Crystal, Space group, Case, Method, Remark, Result, measured
Mg4PbGe, P4/mmm, -, DFT-PBEsol, -, B0 46 GPa, -
B3N2P, I-4m2, -, PBEsol on HSE06 bands + spin-orbit coupling, -, electron mobility averaged over all directions at 300 K 492.5 cm² V⁻¹ s⁻¹; mobility of electrons within the basal plane at T = 300 K 449.5 cm² V⁻¹ s⁻¹; electron mobility μe in the c direction at 300 K 578.6 cm² V⁻¹ s⁻¹; mean electron mobility in the plane of strain at 300 K 514.0 cm² V⁻¹ s⁻¹; μe at 300 K (⊥ strained plane) 449.5 cm² V⁻¹ s⁻¹; hole mobility μh along [001] at 300 K 38.06 cm² V⁻¹ s⁻¹, -
rock-salt NiH, -, -, DFT-PBE, -, density of states within about 0.2 eV of the Fermi energy 0.421 states/eV per atom; average vF 4.071 10⁵ m/s; unscreened plasma energy averaged over polarisation directions 5.769 eV; ρ0λ averaged over transport directions 6.907 10⁻¹⁶ Ω m², -
RbN2, I4/mmm, with the lattice vectors of RbO2, DFT-r2SCAN, -, product of resistivity and electron mean free path in the ab plane 20.21 10⁻¹⁶ Ω m²; ρ0λ along c 10.46 10⁻¹⁶ Ω m², -
ZrTiO4, I41/amd, -, PET-OMAD-S (machine-learned potential), -, average volume per atom 12.2 A^3/atom, -
beta-Sn, -, -, DFT-PBEsol, -, product of resistivity and electron mean free path in the ab plane 7.773 10⁻¹⁶ Ω m²; ρ0λ along c 9.261 10⁻¹⁶ Ω m², -
TaVN, P3m1, -, PET-OMat-S (machine-learned potential), -, ΔEf -0.87 eV atom⁻¹, -
InOF, R-3m, -, DFT-PBE, -, calculated band gap 1.30 eV, -
TiWC, I-4m2, -, PET-OMAD-S (machine-learned potential), -, single-crystal elastic constant C44 80.30 GPa; Poisson's ratio (Hill) 0.311; longitudinal wave velocity of the polycrystalline aggregate 5.525 km/s; vt (polycrystal) 2.891 km/s; Debye temperature from elastic constants 414.1 K, -
Ti2CSn MAX phase, -, -, PET-OMat-S (machine-learned potential), -, ΔEf -0.76 eV atom⁻¹, -
Na, C2/m, -, DFT-PBE, -, average volume per atom 36.4 A^3/atom, "Na (Im-3m): volume 39.49 Å³/atom (293 K, diffraction)"
Ga4P3As, P-4m2, -, PET-MAD-S 1.6 (machine-learned potential), -, isotropic average of the lattice thermal conductivity tensor at 300 K 40.11 W/(m·K); lattice thermal conductivity κ⊥ (normal to c) at 300 K 43.42 W/(m·K); phonon thermal conductivity along the c-axis at 300 K 33.49 W/(m·K); direction-averaged lattice contribution to the thermal conductivity at 300 K with every element isotopically pure 41.54 W/(m·K), -
NiAs-type AuSn, -, +3% biaxial strain parallel to (11-20), DFT-r2SCAN, -, calculated band gap 0.00 eV, "unstrained AuSn (B8_1, P63/mmc): band gap 0 eV (a metal, no gap)"
layered LiRhO2, R-3m, -, GW (G0W0@PBE), -, calculated band gap 2.62 eV, -
TiNb2C, P63/mmc, -, PET-OMat-S (machine-learned potential), -, ΔEf -0.29 eV atom⁻¹, -
bcc Hf, -, -, DFT-r2SCAN, -, calculated band gap 0.00 eV, "Hf (P63/mmc): band gap 0 eV (a metal, no gap)"
chalcopyrite LiAlTe2, -, -, DFT-HSE06, -, calculated band gap 3.08 eV, -
cubic BaF2, -, pressurized to 2.5 GPa, DFT-PBEsol, -, average volume per atom 18.8 A^3/atom, BaF2 (Fm-3m) at ambient pressure: volume 19.86 Å³/atom (diffraction)
vacancy-ordered double perovskite Cs2TeCl6, -, -, PET-MAD-S 1.6 (machine-learned potential), -, average volume per atom 32.6 A^3/atom, volume 31.69 Å³/atom (diffraction)
zhangpeishanite (BaFCl), -, -, HSE06@PBE, -, calculated band gap 6.82 eV, -
AlBP2, R3m, -, DFT-PBE, -, average volume per atom 16.4 A^3/atom, -
Li3Sb, Fm-3m, uniaxial strain ∥ [111]: +0.5%, vdW-DF-cx, -, energy relative to the unstrained structure 0.123 meV/atom; uniaxial stress σ (positive in tension) 0.449 GPa, -
rock-salt CsH, Fm-3m, -, DFT-HSE06, -, calculated band gap 2.80 eV, band gap 4.4 eV (at zero pressure)
Li, Im-3m, -1.5% biaxial strain in the (111) plane, DFT-PBE, -, calculated band gap 0.00 eV, "unstrained Li (bcc, Im-3m): band gap 0 eV (a metal, no gap)"
LiF, Fm-3m, -, DFT-PBEsol, -, a-axis lattice constant 4.003 Å; D_calc 2.686 g/cm^3; average distance from each atom to its closest neighbor 2.001 Å; smallest first-neighbour distance of fluorine 2.001 Å; longest F–neighbour distance in the first coordination sphere 2.001 Å, "a = 4.02 Å (sodium chloride structure, 298 K), density 2.639 g/cm³ (298 K, given as specific gravity)"
WC-type ZrTe, -, -, r2SCAN+SOC, doubtful, density of states within about 0.2 eV of the Fermi energy 0.144 states/eV per atom, -
LaScO3, P-6m2, -, DFT-PBE, without LO-TO splitting, highest optical phonon frequency at Γ 633 cm⁻¹, -
TlInS2-III, P63/mmc, -, DFT-PBEsol, -, average volume per atom 23.3 A^3/atom, volume 23.63 Å³/atom (diffraction)
zinc-blende ZnSe, -, -, DFT (LDA), -, calculated lowest direct bandgap 1.114 eV, "band gap 2.58 eV (298 K, direct)"
B2PSb, P-4m2, at 4 GPa, GW (G0W0@PBEsol), -, calculated lowest direct bandgap 1.149 eV, -
α-Ti, P63/mmc, -1.6% biaxial strain in the (0001) plane, DFT-PBEsol, without LO-TO splitting, highest optical phonon frequency at Γ 197 cm⁻¹, -
CaZn2P2, P-3m1, -, PET-OMAD-S (machine-learned potential), -, single-crystal elastic constant C44 36.99 GPa; Poisson's ratio (Hill) 0.244; longitudinal wave velocity of the polycrystalline aggregate 5.603 km/s; vt (polycrystal) 3.261 km/s; Debye temperature from elastic constants 407.2 K, -